| Compound | Space group | Case | experiment | Method | Remark | Result |
|---|---|---|---|---|---|---|
| SbAsO4 | - | isolated sheet | - | r²SCAN | - | IP 7.00 eV |
| rhombohedral PbSnSTe | R3m | bismuth at the tellurium position, site fraction 1/7 | - | r²SCAN | - | lattice parameter a 4.367 Å; length of lattice vector c 21.47 Å; average nearest-neighbor distance at the 6-coordinate dopant site 3.170 Å; ΔV/V (per-atom volumes) -0.287 % |
| hexagonal V3Ta2NbC6 | P-6 | - | - | revTPSS | - | density of states within about 0.4 eV of the Fermi energy 0.500 states/eV per atom |
| orthorhombic Y2Sc3In3N8 | Cmm2 | - | - | PET-OMAD-S (machine-learned potential) | - | Hill shear modulus 106.2 GPa; polycrystalline Young's modulus (Hill) 265.4 GPa |
| tetragonal Sr2CuO2Br2(100) slab | I4/mmm | 8.0 Å thick | - | DFT-LDA | - | density of states within about 0.2 eV of the Fermi energy 0.364 states/eV per atom |
| trigonal SrBaPbF6 | P3m1 | - | - | GGA-PBE | doubtful: it includes the strain energy of another functional's geometry | ΔE_mix vs. P-3m1 SrBa2F6 and P-3m1 SrPb2F6 2.024 meV/atom |
| triclinic Sn4Ge4Te9S3 | P1 | - | - | rVV10 | doubtful: the gap is so narrow that the bands may be inverted | hole eff. mass (directional harmonic avg.) 0.667 m_0 |
| orthorhombic PtPdGe2(010) slab | Pmn21 | 11.4 Å thick | - | GGA-PBEsol | - | density of states within about 0.2 eV of the Fermi energy 0.318 states/eV per atom |
| MnCoAlSi | F-43m | (110) surface, 5.9 Å film | - | MACE-MPA-0 (machine-learned potential) | - | surface energy σ 1.53 J/m^2 |
| trigonal ordered Ga0.75Al0.25As | P3m1 | - | Ga0.75Al0.25As (alloy, F-43m): band gap = 1.81 eV (film, 300 K, direct, reflectivity) | r2SCAN0 | - | calculated largest energy gap near the Fermi level 2.379 eV; calculated energy gap between occupied and unoccupied states 2.379 eV |
| orthorhombic PdNiGeSi(010) slab | Pmc21 | 12.1 Å thick | - | PET-OMat-S (machine-learned potential) | - | surface energy σ 1.29 J/m^2 |
| orthorhombic CsO3Cl(100) slab | Pmn21 | 6.6 Å thick | - | PW91 | doubtful: it includes the strain energy of another functional's geometry | surface energy σ 0.20 J/m^2 |
| rutile TiO2 | - | - | band gap = 3.0 eV (rutile, bulk) | GGA-PBEsol | - | calculated bandgap energy 1.89 eV |
| rhombohedral CdHgSSe(11-20) slab | R3m | 8.5 Å thick | - | PET-OMat-S (machine-learned potential) | - | surface energy σ 0.19 J/m^2 |
| orthorhombic ZrIn2N3 | Immm | - | - | MACE-MPA-0 (machine-learned potential) | - | elastic Debye temperature θ_D 336.6 K |
| monoclinic Co2Cu(001) slab | P2/m | 18.2 Å thick | - | rev-vdW-DF2 | - | calculated bandgap energy 0.00 eV |
| CsRbO6Cl2 | R3m | - | - | PBE+D3 | doubtful: it relaxed to a cell whose proportions differ from the given one's by over 8% | K_0 22 GPa |
| hexagonal ReB2 | - | carbon at the boron position, site fraction 1/16 | - | DFT-LDA | doubtful | density of states within about 0.4 eV of the Fermi energy 0.203 states/eV per atom |
| HfSnS2Se2 | P2/m | sheet, 2 layers | - | DFT-LDA | doubtful | density of states within about 0.2 eV of the Fermi energy 0.184 states/eV per atom |
| α-TiNI | - | bromine at the iodine position, site fraction 1/8 | - | PBE+D3(BJ) | - | ΔE_sub -0.50 eV |
| hexagonal ordered InSe0.5S0.5 | P63mc | isolated sheet, 2-layer | - | r2SCAN+D3(BJ) | doubtful | E_vac − E_CBM 4.43 eV |
| orthorhombic NbAl | Cmmm | zinc at the aluminum position (site 2 of 2), 16.7% Zn-doped | - | vdW-DF-C09 | - | density of states within about 0.4 eV of the Fermi energy 0.542 states/eV per atom |
| SnWS4 | - | isolated sheet | - | GGA-PBEsol | - | density of states within about 0.4 eV of the Fermi energy 0.295 states/eV per atom |
| KHg2 | - | (110) film, about 9 Å thick, with Zn for the outermost Hg | - | r²SCAN | doubtful | density of states within about 0.2 eV of the Fermi energy 0.388 states/eV per atom |
| monoclinic Zr3GeSi2N8 | Pm | - | - | GGA-PBEsol | - | Zr–neighbour distance averaged over the 4 closest atoms 2.051 Å |
| orthorhombic Bi2S2ICl | Pmn21 | - | - | r2SCAN+D3(BJ) | - | m_e* 0.43 m_0 |
| trigonal HfMoCN(11-20) slab | P3m1 | 7.4 Å thick | - | DFT-LDA | doubtful: it includes the strain energy of another functional's geometry | surface energy σ 3.21 J/m^2 |
| 2H-ScCuO2(11-20) slab | P63/mmc | 8.1 Å thick | bulk ScCuO2 (3-layer polytype, R-3m): optical gap = 3.88 eV (powder, UV-vis absorption spectra) | HSE | - | calculated lowest direct bandgap 3.397 eV |
| trigonal MgZn3S2Se2(11-20) slab | P3m1 | 10.0 Å thick | - | PBEsol+D3 | - | IP 5.82 eV |
| InGaAl2N4 | Cm | (010) surface, 8.1 Å film | - | LAK | doubtful: it includes the strain energy of another functional's geometry | surface energy σ 1.84 J/m^2 |
| tetragonal HfZrGe2O8 | I-4 | neutral zirconium-on-germanium antisite (site 2 of 2), 24 atoms per supercell, pure elements as reference | - | DFT-LDA | doubtful: it includes the strain energy of another functional's geometry | ΔE_f -5.28 eV |
| NaSrP | P-62m | (10-10) surface, 13.3 Å film | - | GGA-PBE | - | ⟨d_NN⟩ 2.954 Å; film thickness t from the outermost nuclear positions 12.02 Å; shortest interatomic distance 2.825 Å |